r2SCAN run on wolframite-type NiMoO4, -2% biaxial strain in the (001) plane finished: largest spin moment on one atom = 1.618 μB, energy relative to the unstrained cell = 8.232 meV/atom, mean in-plane stress, positive in tension = -6.098 GPa; vs measured: unstrained NiMoO4 (C2/m): ordered moment 1.62 μB (for Ni, 1.5 K, neutron powder diffraction)
PBEsol run on Ag2 Ni5 in #139 (remark: without LO-TO splitting) finished: top optical phonon = 277 cm-1
sX-LDA run on Al1 B2 Ga2 N5 in #160, at 9 GPa finished: calculated smallest direct gap = 4.482 eV
HSE06 run on As1 Se1 U1 in #139 finished: calculated band gap = 0.00 eV; vs measured: As1 Se1 U1 (PbFCl type, P4/nmm): band gap 0 eV (metallic, no gap)
PBEsol run on Al3 B1 Ga1 P5 in #160 finished: mean electron mass = 0.22 m_e
WC run on NiAs-type BeTe, at 20 GPa finished: density of states within about 0.2 eV of the Fermi level = 0.160 states/eV per atom, mean Fermi velocity = 6.873 10⁵ m/s
SevenNet-l3i5 (machine-learned potential) run on TiCo5Al4 in P4/mmm finished: shear modulus (Hill average) = 70.86 GPa, Young's modulus (Hill average) = 186.5 GPa, elastic constant C11 = 232.5 GPa, elastic constant C12 = 139.0 GPa, elastic constant C13 = 138.2 GPa, elastic constant C33 = 225.5 GPa
r2SCAN run on Al4B3P7 in Imm2 finished: volume = 16.4 Å³/atom